Computed values

Y5Si3 (P63/mcm)
functional: PBE
net magnetization: 0.00 Bohr magnetons per atom

Li₁₀CrSi₃O₁₄ (P1)
functional: HSE06
calculated minimum direct energy gap: 2.07 eV

α-osmium tetraphosphide (P2₁/c)
functional: r²SCAN+rVV10
mean atomic volume: 15.4 Å³ per atom

GeSbI₂ (P3m1)
functional: r²SCAN with spin-orbit coupling
r2SCAN spin splitting at the valence band maximum: 64 meV
CB-edge spin splitting Δ_c from r2SCAN: 10 meV
valence-band-edge valley splitting calculated with r²SCAN: 0.000 meV

tetragonal diplatinum silicide
functional: PBE
mean atomic volume: 15.8 Å³ per atom
experimental value: volume = 15.49 Å³/atom (diffraction)

Na2YBiS4 (C2)
functional: HSE06 with spin-orbit coupling
E_g,dir − E_g (HSE06+SOC): 0.04 eV
HSE06 band gap reduction due to spin-orbit coupling: 1.00 eV

WC-type zirconium monotelluride
functional: HSE06
calculated band gap: 0.00 eV

Tl₃CrO₃ (P6₃/m)
functional: r²SCAN
density: 7.79 g/cc
E_hull (compound itself excluded from the hull): 33 meV per atom
atomization energy per atom: 3.87 eV atom⁻¹

Ru₂MoSb (I4/mmm)
functional: r²SCAN
density: 11.20 g/cc
E_hull (compound itself excluded from the hull): 229 meV per atom
atomization energy per atom: 5.10 eV atom⁻¹
total density of states (TDOS) at E_F: 0.66 per eV per atom

NaFeS₂ (P2₁/c)
functional: r²SCAN
density: 2.68 g/cc
E_hull (compound itself excluded from the hull): -11 meV per atom
atomization energy per atom: 3.83 eV atom⁻¹

Re2Os2N (P63/mmc)
functional: r²SCAN
net magnetization: 0.00 Bohr magnetons per atom

ScMn2B2 (I4/mmm)
functional: r²SCAN
shear modulus: 121 GPa
E-modulus: 283 GPa

Rb₆V₁₁O₂₈ (P1)
functional: r²SCAN
remark: the magnetic order is undecided
highest magnetic moment on any atom: 1.40 Bohr magnetons
J_s: 0.08 T

NbVN (P4/nmm), no spin
functional: r²SCAN
mean atomic volume: 11.6 Å³ per atom

Mn₂Al (I4/mmm)
functional: r²SCAN
mean atomic volume: 13.5 Å³ per atom

Mo₄Ni₃Ga₂ (I4/mmm)
functional: PBE
calculated band gap: 0.00 eV

MnVF₄ (Cmmm)
functional: r²SCAN+U
highest magnetic moment on any atom: 4.26 Bohr magnetons
J_s: 0.30 T
energy gain of the FM state over the most stable alternative spin configuration: -9 meV per magnetic atom

K₂FeAlO₄ (Pc)
functional: PBE
net magnetization: 0.00 Bohr magnetons per atom

HgCoF₅ (C2/c)
functional: r²SCAN+U
heat of formation: -1.90 eV atom⁻¹

Y₂FeN₃ (Immm)
functional: r²SCAN
density: 6.04 g/cc
E_hull (compound itself excluded from the hull): -34 meV per atom
atomization energy per atom: 5.94 eV atom⁻¹

Pb₄SbF₁₁ (I4)
functional: HSE06
calculated band gap: 5.76 eV

BaCuCoO₃ (C2/c)
functional: r²SCAN
net magnetization: 0.00 Bohr magnetons per atom

EuIrGe (I41md)
functional: r²SCAN
shear modulus: 23 GPa
E-modulus: 64 GPa

CeCrOsO6 (Pna21)
functional: r²SCAN+U
calculated minimum direct energy gap: 0.51 eV